As measured, KMnF3 (Pm-3m) has an ordered moment of 5.1 μB (perovskite, for Mn, neutron diffraction). We ran PBEsol0 on cubic potassium manganese trifluoride (remark: not the ground state) and found that its maximum local spin moment is 4.651 μB.
Experiment gives unstrained HfC (Fm-3m) a density of 12.7 g/cm³ (ceramic, 298 K). We ran DFT (PBEsol) on zinc-blende hafnium monocarbide (F-43m) ([111] axis strained uniaxially by -1.2%) and found that its a is 4.989 Å, its density is 10.19 g/cm³, its mean nearest-neighbour distance is 2.155 Å, its minimum first-shell coordination distance d_min of Hf is 2.155 Å, its d_max from Hf to its first coordination shell is 2.163 Å and its average transverse strain is 0.432 %.
When Ba2YInSe5 (Cmc21) (+1% biaxial strain in the (001) plane, other dimensions held) is calculated with DFT (PBEsol), the CBM effective mass is 0.20 m_0.
We ran SevenNet-l3i5+D3(BJ) (machine-learned potential) on LiCu2SbI6 (P4/m) (remark: without LO-TO splitting) and found that its ω_max(Γ) is 292 1/cm.
When Zr2WTiSi4 (Pm) is calculated with SevenNet-0 (machine-learned potential), the formation energy from the elements is -0.70 eV per atom.
When InGaAl2N4 (P3m1) (under uniaxial strain of +1% in the [1-100] direction, other dimensions fixed) is calculated with DFT (PBEsol), the harmonic average of the effective mass of holes over crystal directions is 0.666 m_0, the elastic strain energy is 1.040 meV atom⁻¹ and the applied uniaxial stress (σ > 0 for tension) is 2.998 GPa.
We ran rigid-ion Morse (force field) on Ba2ZrTiO6 (P4/mmm) (+2% biaxial strain in the (100) plane, other dimensions held) and found that its elastic strain energy is 13.28 meV atom⁻¹ and its half-trace of the in-plane stress tensor (compression negative) is 7.349 GPa.
We ran PET-OMat-S (machine-learned potential) on W2TiIrO8 (Cmm2) (remark: doubtful: it relaxed to a cell whose proportions differ from the given one's by over 8%) and found that its softest optical mode frequency at q = 0 (negative if unstable) is 131.9 1/cm.
Experiment gives MgSb2O6 (P42/mnm) a formation enthalpy of -1733 kJ/mol (at 298 K, from the Gibbs energy and entropy). When magnesium antimonate (Cmmm) is calculated with DFT (PBE), the formation energy from the elements is -1.70 eV per atom.
When a 2D sheet of BiSbSeTe2 (under an in-plane biaxial strain of +3%) is calculated with DFT (PBEsol), the mean nearest-neighbour distance is 3.024 Å, the vertical height h between the lowest and highest atoms is 6.886 Å, the minimum first-shell coordination distance d_min of Te is 3.003 Å and the d_max from Te to its first coordination shell is 3.047 Å.
We ran PW91 on TaWO4 (Cmmm) and found that its near-Fermi-level density of states (DOS, window half-width ≈ 0.2 eV) is 0.448 states/eV per atom.
We ran vdW-DF-C09 on a 2D sheet of magnesium iodide and found that its electron affinity χ is 2.24 eV.